According to r2SCAN, orthorhombic Cu2HgGeSe3Te (Aem2) has a mean atomic volume of 24.6 Å^3/atom.

At the HSE06 level, orthorhombic PbZn2O3 (Immm) shows a mean atomic volume of 12.6 Å^3/atom.

At the PBEsol level, Cu4SnGeTe6 (Cm) (-0.5% uniaxial strain along [010]) shows a mean atomic volume of 27.1 Å^3/atom.

At the HSE06 level, Zr4PbSiN2 (P2/m) shows a mean atomic volume of 16.7 Å^3/atom.

At the MACE-MPA-0 (machine-learned potential) level, tetragonal Ba3Al2Se6 (I4/mmm) shows a mean atomic volume of 29.9 Å^3/atom.

As measured, unstrained LiH3O2 (C2/m) has a volume of 7.59 Å³/atom (diffraction). According to LDA, monoclinic LiH3O2 (C2/m) (+1.5% (001) biaxial strain) has a mean atomic volume of 6.8 Å^3/atom.

At the PBEsol level, tetragonal calcium metavanadate (P4/mmm) shows a mean atomic volume of 11.2 Å^3/atom.

According to r2SCAN, orthorhombic Y2ScGaN4 (Pmmm) has a mean atomic volume of 12.8 Å^3/atom.

At the LDA level, Sn3SSe2Te3 (P3m1) (remark: doubtful: it relaxed to a cell whose proportions differ from the given one's by over 8%) shows a mean atomic volume of 26.3 Å^3/atom.

According to PET-OMat-S (machine-learned potential), trigonal SrMgHg2In2 (P-3m1) has a mean atomic volume of 27.5 Å^3/atom.

According to r2SCAN+D3(BJ), WSSe (P3m1) (+1.5% biaxial strain in the (0001) plane) has a mean atomic volume of 19.6 Å^3/atom.

At the r2SCAN+SOC level, Ti5Mo4 (P-3m1) shows a mean atomic volume of 16.1 Å^3/atom.

At the r2SCAN+rVV10 level, trigonal CrTi3C2N2 (P3m1) shows a mean atomic volume of 9.6 Å^3/atom.

At the PBEsol level, tetragonal NbWAu8 (P4/m) shows a mean atomic volume of 16.8 Å^3/atom.

According to PBEsol, tetragonal MgCd6ZnS8 (P-42m) (under an applied pressure of 4 GPa) has a mean atomic volume of 22.5 Å^3/atom.

According to HSE06, AuRhO2 (R-3m) has a mean atomic volume of 12.6 Å^3/atom.

According to PET-OMAD-S (machine-learned potential), orthorhombic In3Se (Imm2) has a mean atomic volume of 25.9 Å^3/atom.

At the PET-OMAD-S (machine-learned potential) level, tetragonal AgCuHgGeTe4 (I-4) (-0.8% [110] uniaxial strain) shows a mean atomic volume of 29.7 Å^3/atom.

At the SevenNet-l3i5 (machine-learned potential) level, LiSc2RuO6 (C2/m) shows a mean atomic volume of 11.6 Å^3/atom.

According to PBEsol, triclinic CsGeTaS5 (P-1) (+3.6% (001) biaxial strain) has a mean atomic volume of 27.1 Å^3/atom.

According to PBEsol, InAl4As4Sb (I-4m2) (+0.8% biaxial strain in the (001) plane) has a mean atomic volume of 25.3 Å^3/atom.

According to r2SCAN, Cs2KRbMg2Cd2Sb4 (Fmm2) (+1.2% uniaxial strain along [100]) has a mean atomic volume of 35.7 Å^3/atom.

According to PBEsol, monoclinic Mg2Sc2Pd3Pt9 (Cm) (Cm chemical order, 33% hetero-pairs) has a mean atomic volume of 15.2 Å^3/atom.

According to HSE06, Sr4Bi2O (I4mm) has a mean atomic volume of 31.7 Å^3/atom.